First-principles data

HSEsol predicts that Sr2RuGa (R3m) has an atomic volume of 32.1 Å³ per atom. mBEEF gives PtFe2Pd intermetallic (#123) an atomic volume of 13.5 Å³ per atom. HISS gives ordered FrNaTe0.75Se0.25 (#107) (+1% [110] uniaxial strain) an atomic volume of 40.1 Å³ per atom. HSE06 predicts that Cd2ZnSSe2 (P3m1) has an atomic volume of 25.8 Å³ per atom. LAK predicts that NaSr4B3N6 (Im-3m) has an atomic volume of 15.6 Å³ per atom. In experiments on it, the volume is 15.48 Å³/atom (diffraction). PBEsol predicts that Ba2HgO2Br2 (#12) (+1.2% [001] uniaxial strain) has an atomic volume of 25.7 Å³ per atom. PET-MAD-S 1.6 (machine-learned potential) predicts that Au2AgZn4 (R-3m) has an atomic volume of 16.7 Å³ per atom. PBEsol predicts that Y2IrSi (yttrium iridium silicide) (#38) (+1% [001] uniaxial strain) has an atomic volume of 21.3 Å³ per atom. r2SCAN+SOC predicts that Mo3Pt2Cu3 (P-4m2) has an atomic volume of 14.1 Å³ per atom. HISS predicts that In2BiSbSe4 (P2/m) has an atomic volume of 27.7 Å³ per atom. PBEsol predicts that CsKLi2ZrS4 (#3) has an atomic volume of 26.8 Å³ per atom. PBEsol gives Ti2V2CN3 (#44) an atomic volume of 9.0 Å³ per atom. rigid-ion Morse (force field) predicts that ordered Mg1.5Zn0.5SiO4 (#164) has an atomic volume of 10.7 Å³ per atom. HSE06 predicts that PdSiTe (#216) has an atomic volume of 21.0 Å³ per atom. rev-vdW-DF2 gives HfSnS2Te2 (#156) an atomic volume of 27.7 Å³ per atom. HSE06 gives Rb2AuI (rubidium gold iodide) (#123) an atomic volume of 41.0 Å³ per atom. HSE06 predicts that Au2MgZnAs2 (P-4m2) has an atomic volume of 20.0 Å³ per atom. HSE06 predicts that CuAl2AsS2 (#119) has an atomic volume of 20.0 Å³ per atom. HISS+SOC gives PbSi2Ge3 (P3m1) an atomic volume of 23.8 Å³ per atom. HSE06 gives MgHg3RhNi (C2/m) (at 4 GPa) an atomic volume of 19.2 Å³ per atom. HSE06 gives Heusler HfCo2Ga (remark: doubtful) an atomic volume of 14.7 Å³ per atom. rVV10 gives Ti3S2Se4 (P3m1) (+0.5% biaxial strain in the (0001) plane) an atomic volume of 21.7 Å³ per atom. MACE-MPA-0 (machine-learned potential) predicts that LaFeMoC2 (lanthanum iron molybdenum carbide) (#119) has an atomic volume of 14.2 Å³ per atom. HSE06 predicts that YAuOSe (#129) has an atomic volume of 18.2 Å³ per atom.